DFT results

Zn₄Cd₂S₃Se₃ (P3m1) (biaxially strained by +0.5% in the (101̄0) plane) was studied in Stillinger-Weber (force field), where its average volume per atom equals 23.0 Å³/atom. Within r²SCAN, Cd2ZnSTe2 (Cm) is found to have an average volume per atom of 29.4 Å³/atom. Lu₂BrClI₄ (Pm) was studied in HSE06+D3(BJ), where its average volume per atom equals 33.3 Å³/atom. Hg₂MgTe₃ (Imm2) was studied in GGA-PBEsol, where its average volume per atom equals 34.1 Å³/atom. Within PET-OMAD-S+D3(BJ) (machine-learned potential), AuAgCl₄ (C2/c) is found to have an average volume per atom of 22.2 Å³/atom. When it is measured, the volume is 24.88 Å³/atom (diffraction). Sr₂Se₃ (I4₁md) (P = 2 GPa) was studied in GGA-PBEsol, where its average volume per atom equals 25.8 Å³/atom. InZnPtZr (F4̄3m) was studied in GGA-PBEsol, where its average volume per atom equals 17.5 Å³/atom. Fr3OBr (P63/mmc) was studied in GGA-PBEsol, where its average volume per atom equals 38.6 Å³/atom. Sn₄Cu (Ccce) (-1% axial strain in the [010] direction) was studied in PET-MAD-S 1.6 (machine-learned potential) (remark: doubtful), where its average volume per atom equals 24.8 Å³/atom. SnSiGe2 (P3m1) (+3% biaxial strain in the (0001) plane) was studied in r²SCAN, where its average volume per atom equals 26.2 Å³/atom. Within r²SCAN, ordered Sn₀.₂₅Si₀.₇₅ (P3̄m1) is found to have an average volume per atom of 23.5 Å³/atom. Within r2SCAN+D3(BJ), Se₂F (C2/m) is found to have an average volume per atom of 18.8 Å³/atom. KH2SI (Pmma) was studied in GGA-PBEsol, where its average volume per atom equals 29.0 Å³/atom. Within PET-OMAD-S (machine-learned potential), CaMg2Ag4 (I4/mmm) is found to have an average volume per atom of 19.7 Å³/atom. LaBr₂ (R3m) was studied in rVV10, where its average volume per atom equals 33.9 Å³/atom. In experiments on LaBr2 (P63/mmc), the volume is 33.71 Å³/atom (diffraction). Within r²SCAN, W₂GaCuO₆ (R3) (biaxially strained by +1.6% in the (0001) plane) is found to have an average volume per atom of 10.6 Å³/atom. Within GGA-PBEsol, ordered ZnS₀.₂₅Se₀.₇₅ (P3m1) (P = 4.5 GPa) is found to have an average volume per atom of 20.3 Å³/atom. Within PBEsol+D3, B₂PAs (I4̄2d) is found to have an average volume per atom of 12.4 Å³/atom. Bi₂PdBa (Cmcm) was studied in PET-MAD-S 1.6 (machine-learned potential), where its average volume per atom equals 31.1 Å³/atom. ordered Sr₀.₅Ca₀.₅As (P6̄m2) was studied in optB88-vdW, where its average volume per atom equals 29.1 Å³/atom. Within PET-OMat-S (machine-learned potential), Al₅CuHf (P4/mmm) is found to have an average volume per atom of 16.8 Å³/atom. Within HSE, GaAl₂B₂P₅ (Cm) is found to have an average volume per atom of 16.5 Å³/atom. Within MACE-MPA-0 (machine-learned potential), Ti3Ru2Ga (P4/mmm) is found to have an average volume per atom of 15.0 Å³/atom. Within r²SCAN, Ru₄NbTi₃ (Pmmm) is found to have an average volume per atom of 14.8 Å³/atom. NiBa₂Si₃ (Pmm2) was studied in DFT-LDA, where its average volume per atom equals 23.2 Å³/atom. Within PET-OMAD-S (machine-learned potential), NiZrSi₂ (P4/nmm) is found to have an average volume per atom of 14.9 Å³/atom. Within SevenNet-l3i5 (machine-learned potential), ZnPbBaO₂Br₂ (Cm) is found to have an average volume per atom of 25.1 Å³/atom. ordered Sc₀.₇₅Ga₀.₂₅N (Cmmm) was studied in PET-OMAD-S (machine-learned potential), where its average volume per atom equals 10.7 Å³/atom. Within GGA-PBEsol, ordered RhCd₀.₅Hg₁.₅ (Cmmm) (+1.5% axial strain in the [010] direction) is found to have an average volume per atom of 17.5 Å³/atom. Within r²SCAN, CuNi (Pm3̄m) is found to have an average volume per atom of 10.9 Å³/atom. Within r2SCANh, VCa₅O₆ (C2/m) (+2% axial strain in the [010] direction) (remark: not the ground state) is found to have an average volume per atom of 13.1 Å³/atom. AlInV₄C₂ (P6̄m2) was studied in HSE, where its average volume per atom equals 12.3 Å³/atom.